[DFT-LDA] CuNiAgHf in Pmmm, on the lattice of HfRhNiCu: magnetic moment per atom = 0.00 μ_B/atom
[DFT (PBEsol)] NdCsO2 in R-3m, at 2 GPa: magnetic moment per atom = 0.75 μ_B/atom
[DFT (PBEsol)] Al2SnFe3 in P4/mmm: magnetic moment per atom = 0.19 μ_B/atom
[r2SCAN meta-GGA] Zn3Pd2Ti in P4mm: magnetic moment per atom = 0.11 μ_B/atom
[rev-vdW-DF2] Pt2CoSc3 in P4/mmm: magnetic moment per atom = 0.09 μ_B/atom
[MS1] Ni3Fe2Mn in P4/mmm: magnetic moment per atom = 2.01 μ_B/atom
[r2SCAN meta-GGA] CoNi2In2 in P3m1: magnetic moment per atom = 0.48 μ_B/atom
[r2SCAN meta-GGA] MoLu3O6 in R-3 (remark: doubtful: the run may have ended in a false, metastable or unconverged electronic or spin state): magnetic moment per atom = 0.03 μ_B/atom
[DFT (PBEsol)] Co9NiIr2 in P-62m: magnetic moment per atom = 1.23 μ_B/atom
[r2SCAN meta-GGA] GaCo4Y in F-43m, -3% uniaxial strain along [001], other dimensions held: magnetic moment per atom = 1.04 μ_B/atom; vs lab value: unstrained GaCo4Y (alloy, P6/mmm): saturation moment per atom = 0.7167 μB (4 K, magnetisation to 9 T)
[DFT-LDA] AgCo2MnN in P4/mmm: magnetic moment per atom = 0.75 μ_B/atom
[DFT (PBEsol)] FeSc5Te6 in P-31m: magnetic moment per atom = 0.23 μ_B/atom